Simulation summary

Within HISS, WNiCu2 (P4mm) is found to have a computed energy band gap of 0.00 eV.
HfZr3Se6Te2 (P3m1) (+1.5% biaxial strain in the (0001) plane, other dimensions held) was studied in r2SCAN+D3(BJ) (remark: without LO-TO splitting), where its ω$_{max}$(Γ) equals 250 cm⁻¹.
ZnAu$_{3}$Hf$_{2}$ (#99) was studied in GGA-PBEsol, where its formation energy per atom equals -0.41 eV/atom.
Within rSCAN, AgYS$_{2}$ (#5) is found to have a computed direct band gap of 2.560 eV.
As measured, unstrained BN (P-6m2) has an optical gap of 6.04 eV (deep-UV cryogenic micro-photoluminescence of the exciton). BN (#187) (+1.5% [0001] uniaxial strain, lateral dimensions fixed) was studied in DD-PBE0, where its computed energy band gap equals 6.51 eV.
ZrTa3Ge2 (Fmm2) was studied in SOGGA, where its formation energy per atom equals -0.49 eV/atom.
CoGe$_{2}$I$_{6}$ (#12) was studied in r²SCAN, where its magnetization M equals 0.33 Bohr magnetons per atom.
Within GGA-PBEsol, Er$_{2}$CaS$_{3}$ (#164) is found to have a DOS within ~0.2 eV of E$_{F}$ of 2.475 states/eV per atom, a spin polarization around the Fermi energy of -93.63 % and a maximum atom-resolved spin moment of 2.342 μ_B.
Within PET-OMAD-S (machine-learned potential), W$_{2}$Se$_{5}$O (#139) is found to have an atomic volume of 25.8 Å3/atom.
NiNb$_{2}$ (#140) was studied in GGA-PBEsol, where its θ$_{D}$ from elastic constants equals 366.8 K.
MgRaPH (#156) was studied in HSEsol (remark: without LO-TO splitting), where its ω$_{max}$(Γ) equals 999 cm⁻¹.
Ba2VO4 (I4/mmm) (+3% biaxial strain in the (100) plane, other dimensions held) was studied in HSE, where its computed energy band gap equals 2.37 eV.
CdZn$_{5}$Ni$_{4}$Pd$_{2}$ (#139) was studied in rev-vdW-DF2 (remark: doubtful: it includes the strain energy of another functional's geometry), where its ΔH$_{mix}$ relative to PdNi$_{2}$Zn$_{3}$ (P4/mmm) and PdNi$_{2}$Cd$_{3}$ (P4/mmm) equals 20.57 meV atom⁻¹.
Within GGA-PBEsol, CuRhLaCa (#38) (remark: without LO-TO splitting) is found to have an ω$_{max}$(Γ) of 189 cm⁻¹.
Within LDA, BaSrMg4As4 (C2/m) is found to have a θ$_{D}$ from elastic constants of 340.9 K.
Within r²SCAN, Zn$_{2}$SnTl$_{2}$Te$_{4}$ (#12) is found to have a computed direct band gap of 0.954 eV.
Within LDA, PtRu (#123) (remark: without LO-TO splitting) is found to have an ω$_{max}$(Γ) of 217 cm⁻¹.
Within HSE, Ag$_{2}$BaGeSSe$_{3}$ (#1) (under uniaxial strain of +2% in the [100] direction) is found to have an atomic volume of 26.8 Å3/atom.
Ti$_{5}$ZrO$_{2}$ (#44) was studied in r²SCAN (remark: doubtful: the cells may differ in a second way, such as a distortion that only some of them made, so their differences needn't come from the stated change), where its atomic volume equals 14.3 Å3/atom.
Ga$_{3}$AgSc$_{2}$ (#25) was studied in r²SCAN, where its lattice parameter a equals 3.236 Å, its b lattice parameter equals 4.391 Å, its unit-cell edge length c equals 7.600 Å, its calculated density equals 6.257 g/cm3, its nearest-neighbor distance averaged over all atoms equals 2.666 Å and its average distance between Ag and its 3 nearest neighbours equals 2.535 Å.
Within GGA-PBEsol, Cu$_{2}$AgMg$_{3}$ (#164) is found to have a formation energy per atom of -0.11 eV/atom.
YTeBr (P4/nmm) was studied in GGA-PBEsol, where its B$_{0}$ equals 63 GPa.
Within LDA, Ag$_{2}$PdLiZr$_{8}$ (#139) (shear strain of +4.5% between the [100] and [001] directions) is found to have a computed energy band gap of 0.00 eV.
Zr3Ti3Sn2Si (P-62m) was studied in r²SCAN, where its atomic volume equals 19.8 Å3/atom.